Simulation summary

GFN1-xTB (tight binding) run on CSi3 (space group P3m1, no. 156), [0001], [1-100] shear strain component = +3.6% finished: density of states within about 0.2 eV of the Fermi level = 0.049 states/eV per atom, energy relative to the unstrained cell = 3.392 meV/atom, shear stress = 1.836 GPa
DFT (r2SCAN) run on HfFePdSi2 (space group I-4m2, no. 119) finished: density of states within about 0.2 eV of the Fermi level = 0.451 states/eV per atom
rev-vdW-DF2 run on PtAg3 (space group Pm-3m, no. 221) finished: density of states within about 0.2 eV of the Fermi level = 0.318 states/eV per atom, mean Fermi velocity = 8.866 10⁵ m/s, shear modulus (Hill average) = 37.93 GPa, Young's modulus (Hill average) = 103.8 GPa, elastic constant C11 = 158.6 GPa, elastic constant C12 = 117.0 GPa
DFT (PBE) run on NiZnSe2 (space group R-3m, no. 166), (0001) biaxial strain, ε = -0.8% finished: density of states within about 0.2 eV of the Fermi level = 0.613 states/eV per atom, mean Fermi velocity = 5.014 10⁵ m/s, energy relative to the unstrained cell = 0.877 meV/atom, mean in-plane stress, positive in tension = -1.066 GPa
DFT (PBEsol) run on Cs2AgInBr6 (space group P4/mmm, no. 123) finished: density of states within about 0.2 eV of the Fermi level = 0.112 states/eV per atom
DFT (PBEsol) run on full-Heusler Co2MnSi, [110], [001] shear strain component = +4.5% finished: density of states within about 0.2 eV of the Fermi level = 0.301 states/eV per atom, mean Fermi velocity = 5.176 10⁵ m/s, spin polarisation near the Fermi level = 96.38 %, largest spin moment on one atom = 2.933 μB, energy relative to the unstrained cell = 10.83 meV/atom, shear stress = 7.212 GPa; vs experimental value: unstrained Co2MnSi (Heusler, Fm-3m): ordered moment = 3.57 μB (for Mn)
DFT (r2SCAN) run on WAsBr (space group P-6m2, no. 187), 4 GPa finished: density of states within about 0.2 eV of the Fermi level = 0.660 states/eV per atom
DFT (LDA) run on FeNiP2Br2 (space group Pm, no. 6), (001) biaxial strain, ε = -1.2% finished: density of states within about 0.2 eV of the Fermi level = 0.539 states/eV per atom
DFT (r2SCAN) run on Cu3Al (space group P4/mmm, no. 123) finished: density of states within about 0.2 eV of the Fermi level = 0.283 states/eV per atom, mean Fermi velocity = 11.21 10⁵ m/s
DFT (PBE) run on YTe (space group F-43m, no. 216) finished: density of states within about 0.2 eV of the Fermi level = 0.709 states/eV per atom, mean Fermi velocity = 4.449 10⁵ m/s, shear modulus (Hill average) = 1.95 GPa, Young's modulus (Hill average) = 5.76 GPa, energy relative to the P-6m2 structure = 407.2 meV/atom
DFT (PBE) run on CuMnAs (space group Pmm2, no. 25) finished: density of states within about 0.2 eV of the Fermi level = 0.630 states/eV per atom, spin polarisation near the Fermi level = 11.08 %, largest spin moment on one atom = 3.129 μB; vs experimental value: CuMnAs (Pnma): ordered moment = 4.3 μB (for Mn, give or take 0.2, at 6 K, by neutron diffraction, on a single crystal of Cu₀.₉₈Mn₀.₉₆As)
DFT (PBEsol) run on Cu2Re2PAs (space group P4mm, no. 99), using the Cu2Mn2PAs cell parameters finished: density of states within about 0.2 eV of the Fermi level = 0.826 states/eV per atom, spin polarisation near the Fermi level = 8.90 %, largest spin moment on one atom = 0.328 μB
WC run on Ru3Pt (space group Pmm2, no. 25) finished: density of states within about 0.2 eV of the Fermi level = 1.078 states/eV per atom, mean Fermi velocity = 3.871 10⁵ m/s
PW91 run on BiRuO3 (space group R3c, no. 161) finished: density of states within about 0.2 eV of the Fermi level = 0.623 states/eV per atom
rev-vdW-DF2 run on CoZrH3 (space group Cmcm, no. 63), (001)-layered antiferromagnetic order finished: density of states within about 0.2 eV of the Fermi level = 0.511 states/eV per atom, largest spin moment on one atom = 0.000 μB, energy relative to the ferromagnetic start = 0.41 meV per Co atom
DFT (r2SCAN) run on RuCuAl2 (space group Cmme, no. 67) finished: density of states within about 0.2 eV of the Fermi level = 0.458 states/eV per atom
DFT (PBEsol) run on LaLi2Al3 (space group P6/mmm, no. 191) finished: density of states within about 0.2 eV of the Fermi level = 0.394 states/eV per atom
SCAN run on A15 Mo3Ga, (001) biaxial strain, ε = +2% finished: density of states within about 0.2 eV of the Fermi level = 0.474 states/eV per atom
DFT (PBEsol) run on AlNi (space group R-3m, no. 166), (0001) biaxial strain, ε = +3% finished: density of states within about 0.2 eV of the Fermi level = 0.379 states/eV per atom, mean Fermi velocity = 6.686 10⁵ m/s, energy relative to the unstrained cell = 17.81 meV/atom, mean in-plane stress, positive in tension = 7.527 GPa
PBE+U run on LaLuNi2O6 (space group Imm2), no spin finished: density of states within about 0.2 eV of the Fermi level = 0.314 states/eV per atom
WC run on Ba2TaSnO6 (space group P4/mmm) (remark: doubtful) finished: density of states within about 0.2 eV of the Fermi level = 0.098 states/eV per atom
DFT (PBE) run on VReIrPt (space group Pmm2), -4.5% biaxial strain in the (001) plane finished: density of states within about 0.2 eV of the Fermi level = 0.595 states/eV per atom, mean Fermi velocity = 4.295 10⁵ m/s, energy relative to the unstrained cell = 134.8 meV/atom, mean in-plane stress, positive in tension = -35.54 GPa
DFT (r2SCAN) run on ScNbGa4 (space group F222, no. 22) finished: density of states within about 0.2 eV of the Fermi level = 0.647 states/eV per atom
DFT (PBE) run on RhCuAl4 (space group P4/mmm) finished: density of states within about 0.2 eV of the Fermi level = 0.453 states/eV per atom
r2SCAN+SOC run on α-WP2 finished: density of states within about 0.2 eV of the Fermi level = 0.265 states/eV per atom
MS2 run on TiTaRu2 (space group P4/mmm, no. 123) finished: density of states within about 0.2 eV of the Fermi level = 0.681 states/eV per atom, mean Fermi velocity = 3.415 10⁵ m/s
optB88-vdW run on NbReS2Se2 (space group P-6m2, no. 187), under biaxial strain of +3% in the (0001) plane, other dimensions fixed finished: density of states within about 0.2 eV of the Fermi level = 0.752 states/eV per atom, energy relative to the unstrained cell = 24.76 meV/atom, mean in-plane stress, positive in tension = 6.144 GPa
RPBE run on CeZr (space group R-3m, no. 166), (0001) biaxial strain, ε = +1.5% finished: density of states within about 0.2 eV of the Fermi level = 2.319 states/eV per atom, mean Fermi velocity = 2.739 10⁵ m/s
PBE+rVV10L run on Zr2Nb2WRe (space group C2/m, no. 12) finished: density of states within about 0.2 eV of the Fermi level = 0.623 states/eV per atom
PW91 run on WSiC2 (space group P3m1, no. 156) finished: density of states within about 0.2 eV of the Fermi level = 0.359 states/eV per atom
r2SCAN+rVV10 run on Co2NiSi6 (space group P-3m1, no. 164), (0001) biaxial strain, ε = -1% finished: density of states within about 0.2 eV of the Fermi level = 0.202 states/eV per atom
DFT (r2SCAN) run on AuAlPI (space group R3m, no. 160) finished: density of states within about 0.2 eV of the Fermi level = 0.280 states/eV per atom, mean Fermi velocity = 4.946 10⁵ m/s